Comparing methods with experiment: bulk modulus

CdI2-type FeBr2
- calculated, rev-vdW-DF2: 23.89 GPa
- expt.: 21.7 GPa

CrP4 (C2/c)
- calculated, r2SCAN: 96 GPa
- calculated, PBEsol: 139 GPa
- calculated, PBE: 125 GPa
- expt.: 132.3 GPa (powder, X-ray diffraction in a diamond anvil cell)

Re3N (P-6m2)
- calculated, r2SCAN: 417 GPa
- calculated, r2SCAN+rVV10: 425 GPa
- calculated, the RPA on the bulk modulus (on r2SCAN's orbitals): 393 GPa
- expt.: 395 GPa (hexagonal, powder, experimental bulk modulus from cited work)

body-centered cubic Li
- calculated, r2SCAN+D3(BJ): 13.97 GPa
- calculated, r2SCAN, Reuss's bound at 300 K: 11.6 GPa
- calculated, PET-OMat-S (machine-learned potential): 13.14 GPa
- calculated, PBEsol+SOC: 13.57 GPa
- calculated, PBEsol, Reuss's bound at 300 K, on the crystal relaxed again in that: 12.1 GPa
- calculated, LDA: 15.27 GPa
- calculated, AM05: 13.1 GPa
- calculated, PW91: 13.47 GPa
- expt.: 12 GPa (298 K)
- expt.: 12.13 GPa (cubic, 298 K)
- expt.: 11.5 GPa (compressibility)

chalcopyrite CuGaSe2 (I-42d)
- calculated, r2SCANh: 70.7 GPa
- calculated, HSE06+D3: 74.9 GPa
- calculated, PBEsol: 70.68 GPa
- calculated, HSEsol: 73.3 GPa
- calculated, r2SCAN: 70 GPa
- calculated, vdW-DF-cx: 67.8 GPa
- calculated, PBE: 60.1 GPa
- calculated, LDA: 77.9 GPa
- expt.: 71 GPa (chalcopyrite)

zinc-blende InP
- calculated, PBE: 59.57 GPa
- calculated, TPSS: 60.06 GPa
- calculated, PBEsol: 66.73 GPa
- calculated, r2SCAN: 68 GPa
- calculated, HSE06: 69 GPa
- calculated, PBE0: 70.5 GPa
- calculated, BLYP: 49 GPa
- calculated, LDA: 71.07 GPa
- expt.: 72.5 GPa
- expt.: 71.1 GPa (zincblende, 300 K, derived from measured elastic constants, ultrasonic wave velocity)
- expt.: 71 GPa (cubic)

MnSiO3 clinopyroxene
- calculated, r2SCAN: 93.6 GPa
- calculated, LDA: 87.8 GPa
- calculated, PBEsol, Reuss's bound, as under hydrostatic pressure: 67.1 GPa
- calculated, r2SCAN, Reuss's bound, as under hydrostatic pressure: 81.8 GPa
- calculated, PBE: 53.7 GPa
- calculated, r2SCAN+rVV10, Reuss's bound, as under hydrostatic pressure: 76.8 GPa
- calculated, r2SCAN0, Reuss's bound, as under hydrostatic pressure: 72.3 GPa
- calculated, PBEsol: 79.8 GPa
- expt.: 102 GPa (clinopyroxene P21/c)

fluorite CaF2
- calculated, PET-MAD, Reuss's bound at 300 K, on a structure that the potential relaxed and DFT didn't: 81.3 GPa
- calculated, r2SCAN: 90 GPa
- calculated, PBEsol+D3(BJ): 95.97 GPa
- calculated, HSE06: 83.4 GPa
- calculated, PBE0: 83.9 GPa
- calculated, PBE: 77.99 GPa
- calculated, LDA: 101.9 GPa
- calculated, LAK: 94.3 GPa
- expt.: 86.3 GPa (fluorite, 298 K, adiabatic)
- expt.: 88 GPa (cubic, polycrystal, 293 K)
- expt.: 82 GPa (fluorite, Brillouin scattering)
- expt.: 82.74 GPa